With r2SCAN meta-GGA, we obtain for Ni2Cu (I4/mmm) a largest atomic moment of 0.72 μB, a magnetisation of 0.00 T, a size of the spin polarisation at Fermi level of 0.00 % and a lead of parallel spins over the best other order of -6 meV per magnetic atom.
Calculations on Zr3Ta2C5 (R-3m) with r2SCAN meta-GGA yield a shear modulus of 203 GPa and a Young's modulus of 489 GPa.
Calculations on Pr2C2Te (C2/c) with HSE06 hybrid DFT (remark: 4f levels left out) yield a calculated band gap of 0.00 eV.
Calculations on rutile hafnium oxide (P42/mnm) with HSE06 hybrid DFT yield a calculated least direct gap of 5.63 eV. In experiments on HfO2 (phase not stated), the smallest direct gap is 5.9 eV.
Calculations on a neutral vacancy on the Sn sublattice in CaRhSn2 (Cmcm) with r2SCAN meta-GGA yield a change of the net moment by a vacancy of 0.00 μB.
Calculations on As2Te2S (R-3m) (orbitals: As S Te) with r2SCAN+D3 yield a share of Te p at the top of a free layer's filled states of 49 %, a share of As s at the bottom of a free layer's empty states of 6 %, a share of As p at the bottom of a free layer's empty states of 49 %, a share of S s at the bottom of a free layer's empty states of 7 %, a share of S p at the bottom of a free layer's empty states of 0.00 % and a share of Te s at the bottom of a free layer's empty states of 10 %.
Calculations on YWN2 (P-1) with r2SCAN+rVV10 yield a volume of 11.7 Å³ per atom.
Calculations on a Ti4SiC2(001) slab (Cmcm) with r2SCAN+rVV10 yield a surface energy of 2.54 J/m².
Calculations on Sr3FeRhO6 (R-3c) with HSE06 hybrid DFT yield a calculated band gap of 2.69 eV.
Calculations on La24In7BO48 (Cm) with r2SCANh yield a magnetic moment of 0.00 μB per atom.
Calculations on Sc7Si2Te2 (Imm2) with r2SCAN meta-GGA yield a density of 4.26 g/cm³, an energy above competing phases of 35 meV/atom, a cohesive energy of 4.69 eV/atom and a states at Fermi level of 0.62 per eV per atom.
With a fit to the RPA's screening (on r2SCAN's bands), we obtain for SrLaAlO4 (P212121) an inverse range of the screening of 1.40 Å⁻¹.
With r2SCAN+rVV10, we obtain for Y6C2N (C2/m) a bulk modulus of 71 GPa.
Calculations on a Se interstitial defect in sulphotsumoite (Bi3Te2S) with a hydrogen-like model (on r2SCAN+rVV10's band mass) (remark: a hydrogen-like estimate) yield a defect's acceptor level by HSE06, above the valence-band top of 0.00 eV and a defect's deepest level by HSE06, from the nearer band edge of 0.00 eV.
With r2SCAN meta-GGA, we obtain for AlSiP3 (Pnma) a density of 2.77 g/cm³, an energy above competing phases of 13 meV/atom and a cohesive energy of 4.07 eV/atom.
With r2SCAN meta-GGA, we obtain for In12V3WO28 (Imm2) a volume of 12.1 Å³ per atom.
With r2SCAN meta-GGA, we obtain for NdNi2Si (Cmcm) a formation energy of -0.64 eV per atom.
With r2SCAN+U, we obtain for orthorhombic Cr2Mo3O12 (Pbcn) a volume of 16.1 Å³ per atom.
Calculations on MnGaSn (P4/nmm) with r2SCAN meta-GGA yield an elongation of the equilibrium shape of 1, a flatness of the equilibrium shape of 1.08, a share of the equilibrium shape on its main form of face of 50 %, a mean surface energy of the equilibrium shape of 0.85 J/m², a formation energy of a 5 nm particle of 0.048 eV per atom and a sphericity of the equilibrium shape of 0.93.
With r2SCAN+rVV10, we obtain for orthorhombic distrontium silicide (Pnma) a bulk modulus of 32 GPa.
With r2SCAN meta-GGA, we obtain for the (150) surface of TaGa (Cmcm) a surface energy of 2.12 J/m².
Calculations on KGd(CO3)2 (P3m1) with PBEsol ΔSCF, scaled to measurement (remark: in a strongly distorted host) yield an estimated energy of Ce³⁺'s lowest 4f-5d absorption of 3.72 eV.
With r2SCAN meta-GGA, we obtain for a NaCuSe2(10-2) slab (P21/c) a surface energy of 0.25 J/m².
Calculations on arsenolite (arsenic trioxide) (Fd-3m) with r2SCAN meta-GGA yield a density of 3.71 g/cm³, an energy above competing phases of -117 meV/atom and a cohesive energy of 4.08 eV/atom. As measured, As4O6 (Fd-3m) has a density of 3.874 g/cm³ (cubic) and a cohesive energy of 4.1007 eV per atom (arsenolite, 0 K).
With r2SCAN+rVV10, we obtain for CrIrSb4C6O6F26 (P1) a formation energy of -1.95 eV per atom.
With r2SCAN+rVV10, we obtain for a CdSn2As2(103) slab (I41/amd) a work function of 4.38 eV.
With r2SCAN meta-GGA, we obtain for a neutral vacancy on the Cd sublattice in spinel CdSc2S4 (Cd-rich) a formation energy of 4.08 eV.
Calculations on a Mg6Pt5Cu(001) slab (P2/m) with RPBE (remark: on (001), with the saddle 0.09 eV below the gas) yield a barrier to splitting gaseous H2O in RPBE of 0.00 eV.
Calculations on Tb2Tl (Pmmn) (face: (0 1 0)) with r2SCAN meta-GGA yield a mean surface energy of the equilibrium shape of 1.02 J/m², a share of the equilibrium shape on its main form of face of 34 %, a flatness of the equilibrium shape of 1.01, an elongation of the equilibrium shape of 1.16, a sphericity of the equilibrium shape of 0.94 and a share of the equilibrium shape on {010} of 3.1 %.
With a hydrogen-like model (on r2SCAN's band mass), we obtain for Al on Si's site in Mg2Si2As3P (C2) (remark: a hydrogen-like estimate) a defect's acceptor level, above the valence-band top of 0.04 eV and a defect's deepest level, from the nearer band edge of 0.04 eV.
Calculations on Pt6Si5 (P21/m) with r2SCAN meta-GGA yield a bulk modulus of 198 GPa.
With r2SCAN meta-GGA, we obtain for IrBe (Pm-3m) a shear modulus of 143 GPa and a Young's modulus of 366 GPa.